{"compound": "Ca4P2O", "space_group": "I4/mmm", "method": "DFT (r2SCAN)", "gap slope with pressure [meV/GPa]": -21.6, "calculated gap slope with log volume [eV]": 1.45, "calculated least direct gap slope with log volume [eV]": 1.17, "hydrostatic bulk modulus [GPa]": 66.8}
{"compound": "nickel metaphosphate", "space_group": "C2/c, #15", "method": "r2SCAN+U", "bulk over shear modulus": 1.62, "longitudinal sound speed [km/s]": 6.36, "transverse sound speed [km/s]": 3.70, "mean sound speed [km/s]": 4.11, "Debye temperature [K]": 541, "minimum lattice thermal conductivity [W/(m K)]": 1.5}
{"compound": "Ba2IrGa7", "space_group": "P-4m2", "method": "DFT (r2SCAN)", "interband ε2 (0.5 eV)": 67, "interband ε2 (0.75 eV)": 48, "interband ε2 (1 eV)": 28, "interband ε2 (1.25 eV)": 23, "interband ε2 (1.5 eV)": 35, "interband ε2 (2 eV)": 20}
{"compound": "Na₂InAcI₆", "space_group": "R3, #146", "method": "r2SCAN+rVV10", "calculated band gap [eV]": 3.20}
{"compound": "Cu3Si", "space_group": "Pm-3m", "method": "DFT (r2SCAN)", "states at the Fermi level [per eV per atom]": 0.27}
{"compound": "SrBi₂O₃(TeO₃)", "space_group": "R3, #146", "method": "DFT (r2SCAN)", "gap slope with pressure [meV/GPa]": -191, "calculated gap slope with log volume [eV]": 3.73, "calculated least direct gap slope with log volume [eV]": 3.06, "hydrostatic bulk modulus [GPa]": 19.6}
{"compound": "Y₈GeAs₃Se₄", "space_group": "R3̄m, #166", "method": "DFT (r2SCAN)", "bulk modulus [GPa]": 79}
{"compound": "Cs₂In₃", "space_group": "I4/mmm, #139", "method": "DFT (r2SCAN)", "volume [Å³ per atom]": 40.8, "experiment": "Cs2In3 (I-4m2): volume 39.42 Å³/atom (diffraction)"}
{"compound": "TiNb₃Ir₄", "space_group": "P4/mmm, #123", "method": "DFT (r2SCAN)", "mean Bader basin volume (Ti) [Å³]": 8.3, "mean Bader basin volume (Nb) [Å³]": 12.9, "mean Bader basin volume (Ir) [Å³]": 19.4}
{"compound": "VCrNiPt", "space_group": "Pmmm", "method": "DFT (r2SCAN)", "electrons per atom (filled shells, V 3d)": 3.9, "band centre from the Fermi level (filled shells, V 3d) [eV]": -1.98, "electrons per atom (filled shells, Cr 3d)": 5.1, "band centre from the Fermi level (filled shells, Cr 3d) [eV]": -1.94, "electrons per atom (filled shells, Ni 3d)": 8.8, "band centre from the Fermi level (filled shells, Ni 3d) [eV]": -2.07}
{"compound": "MnSbSe2", "space_group": "P21/m", "method": "r2SCAN+rVV10", "states at the Fermi level [per eV per atom]": 0.31}
{"compound": "Ba₃ZrAs₃", "space_group": "Cmce, #64", "method": "r2SCAN+rVV10", "band centre from the valence band top (filled shells, As 4p) [eV]": -2.53}
{"compound": "KCuCoSe₃", "space_group": "P2₁/m, #11", "method": "DFT (r2SCAN)", "volume [Å³ per atom]": 21.6}
{"compound": "TlAgPuBr₆", "space_group": "P3̄1c, #163", "method": "r2SCAN+U", "site moments (Pu) [μB]": 4.08, "site moments (Br) [μB]": -0.04}
{"compound": "Sr₃Pd₄Sb₄", "space_group": "Pmmm, #47", "method": "r2SCAN+rVV10", "absorption of a small sphere in water (400 to 700 nm) [μm²/μm³]": 18, "absorption of a small sphere in water (700 to 1350 nm) [μm²/μm³]": 10}
{"compound": "Fe5NiAl6", "space_group": "Cmmm", "method": "DFT (r2SCAN)", "volume [Å³ per atom]": 12.6}